K2OsO2(OH)4 (I4/mmm): calculated and measured properties

### Volume
| source | value | notes |
|---|---|---|
| r2SCAN+rVV10 | 10.31 Å³/atom | calculated |
| DFT-r2SCAN | 10.66 Å³/atom | calculated |
| lab | 11.30 Å³/atom | 173 K, diffraction |